compound & symmetry & case & observed & theory & remark & result \\
\hline
AsP$_{2}$Pd$_{6}$Sn$_{3}$Sr$_{3}$ & Fmm2 & - & - & PET-MAD-S 1.6 (machine-learned potential) & - & volume 21.2 Å³ per atom \\
C$_{2}$SiTi & R3m & (11$\bar{2}$0) surface plane, 4.8 Å slab & - & PBEsol & - & work function 4.21 eV \\
WC-type vanadium nitride & P$\bar{6}$m2 & - & VN (Fm-3m): volume 8.82 Å³/atom (293 K, diffraction) & PET-MAD-S 1.6 (machine-learned potential) & - & volume 8.5 Å³ per atom \\
cubic perovskite potassium iron(II) fluoride & - & Sr-for-K substitution ($\mathrm{Sr_{K}}$), 1 in every 8 substituted & - & r2SCAN & - & lattice constant a 4.116 Å; mean distance from the doped site to its 12 nearest neighbours 2.775 Å \\
CuGe$_{2}$IrLa & I$\bar{4}$m2 & (100) surface plane, 4.2 Å slab & - & rev-vdW-DF2 & - & density of states within about 0.2 eV of the Fermi level 0.664 states/eV per atom \\
YCu4Zn2 & I4/mmm & (101) surface, 7.8 Å film & - & vdW-DF3-opt1 & doubtful: it includes the strain energy of another functional's geometry & surface energy 1.67 J/m² \\
Au$_{2}$Pd$_{3}$Sn$_{2}$ & C2/m & - & - & MACE-MPA-0 (machine-learned potential) & doubtful: it relaxed to a cell whose proportions differ from the given one's by over 8% & volume 18.2 Å³ per atom \\
HfS$_{4}$Se$_{6}$Ti$_{4}$ & P3m1 & - & - & r2SCAN+D3(BJ) & - & lattice constant a 3.531 Å; lattice constant c 29.68 Å \\